Computed values

(11$\bar{2}$0) ordered Mg$_{0.25}$Zn$_{0.75}$O surface (space group #156), d$_{slab}$ = 6.5 Å by DFT-PBEsol => CBM depth below vacuum 4.12 eV
stishovite (SiO$_2$), (001) surface plane, d$_{slab}$ = 9.4 Å by r2SCAN+rVV10 => CBM depth below vacuum 3.75 eV; vs experimental value: SiO2 (amorphous): electron affinity = 0.9 eV (298 K)
(0001) β-Ge$_3$N$_4$ surface, d$_{slab}$ = 7.8 Å by HSE06@PBE => CBM depth below vacuum 5.03 eV
WS$_2$ (space group #194), nanosheet, thickness of 2 layers by DFT (LDA) => CBM depth below vacuum 4.28 eV; vs experimental value: WS2 (R3m): electron affinity = 3.62 eV (film, 1 layer, inverse photoemission with UPS)
(11$\bar{2}$0) Cd$_2$MgS$_3$ surface (space group #156), d$_{slab}$ = 8.2 Å by optB86b-vdW => CBM depth below vacuum 4.18 eV
SnHgSe$_2$ (space group #8), nanosheet, thickness of 4 layers by HSE06@PBE => CBM depth below vacuum 4.73 eV
(001) rutile HfO$_2$ surface (space group #136), d$_{slab}$ = 8.0 Å by DFT (LDA) => CBM depth below vacuum 2.32 eV; vs experimental value: HfO2 (phase not stated): electron affinity = 2.7 eV
(110) chalcopyrite CuInTe$_2$ surface, d$_{slab}$ = 4.5 Å by DFT-PBE => CBM depth below vacuum 3.89 eV
(11$\bar{2}$0) CdHgSeTe surface (space group #160), d$_{slab}$ = 4.5 Å by DFT-PBEsol => CBM depth below vacuum 3.73 eV
(001) LiAlO$_2$ surface (space group #92), d$_{slab}$ = 7.8 Å by DFT-PBE => CBM depth below vacuum 2.47 eV
Sb4S3Se3 (space group P2/m), sheet, 2 layers by PBE+D3(BJ) => CBM depth below vacuum 4.96 eV
brizziite (NaSbO$_3$), (11$\bar{2}$0) surface plane, d$_{slab}$ = 8.0 Å by DFT-PBEsol => CBM depth below vacuum 4.98 eV
(110) half-Heusler TiCoSb surface (space group #216), d$_{slab}$ = 12.5 Å by LAK => CBM depth below vacuum 4.02 eV
(100) β-Ag$_2$Se surface, d$_{slab}$ = 6.7 Å by DFT-PBEsol => CBM depth below vacuum 4.71 eV
(110) ordered Rb$_{0.5}$Na$_{0.5}$F surface (space group #123), d$_{slab}$ = 5.3 Å by DFT (LDA) => CBM depth below vacuum 1.19 eV
(100) alpha-KHF$_2$ surface, d$_{slab}$ = 5.6 Å by PBE0@PBE => CBM depth below vacuum 0.85 eV
Al4Te2SeS, sheet by DFT (LDA) (remark: doubtful) => CBM depth below vacuum 3.79 eV
Mg2Hg2S3Se (space group R3m), (11-20) surface, 8.4 Å film by DFT-PBE => CBM depth below vacuum 4.44 eV
cubic diamond (C), (111) surface plane, 18.6 Å film with H-terminated surfaces by DFT-PBE => CBM depth below vacuum 0.88 eV
(110) 3C-SiC surface, 7.7 Å film with H-terminated surfaces by DFT-PBEsol => CBM depth below vacuum 3.18 eV
MgGeAs2 (space group I-42d), (110) surface, 8.4 Å film by DFT-PBEsol => CBM depth below vacuum 4.38 eV
Cd3S2Se (space group P3m1), (11-20) surface, 4.3 Å film by DFT-HSE06 => CBM depth below vacuum 3.54 eV
(100) PbFCl-type LaOCl surface, d$_{slab}$ = 10.3 Å by HSE06@PBE => CBM depth below vacuum 0.62 eV
(110) cubic InN surface, d$_{slab}$ = 8.8 Å by DFT-PBE => CBM depth below vacuum 4.71 eV; vs experimental value: InN (P63mc): electron affinity = 5.8 eV (approximate value)
Bi$_2$Sb$_2$Se$_3$Te$_3$, nanosheet by DFT (LDA) (remark: doubtful) => CBM depth below vacuum 5.31 eV
SnGe (space group R-3m), (0001) surface, 7.1 Å film, hydrogen-capped by PBE+D3(BJ) => CBM depth below vacuum 4.45 eV
MgZn2O3 (space group C2), (100) surface, 4.8 Å film by DFT-PBE => CBM depth below vacuum 3.44 eV
(110) InTe surface (space group #12), d$_{slab}$ = 8.3 Å by HSEsol => CBM depth below vacuum 4.73 eV
GeSb$_2$Se$_2$Te$_2$ (space group #160), nanosheet, layer number N = 1 by r2SCAN+rVV10 (remark: doubtful) => CBM depth below vacuum 4.89 eV
rock-salt BaS (space group Fm-3m), (110) surface, 9.1 Å film by DFT-HSE06 => CBM depth below vacuum 1.43 eV; vs experimental value: BaS (cubic, Fm-3m): electron affinity = 0.84 eV (800 K)
alpha-GeSe, nanosheet, layer number N = 1 by rev-vdW-DF2 => CBM depth below vacuum 3.54 eV; vs experimental value: GeSe (Pnma): electron affinity = 4.27 eV (ionisation energy less the band gap)
(11$\bar{2}$0) ordered Ga$_{0.5}$Al$_{1.5}$O$_3$ surface (space group #148), d$_{slab}$ = 7.3 Å by DFT-PBEsol => CBM depth below vacuum 4.28 eV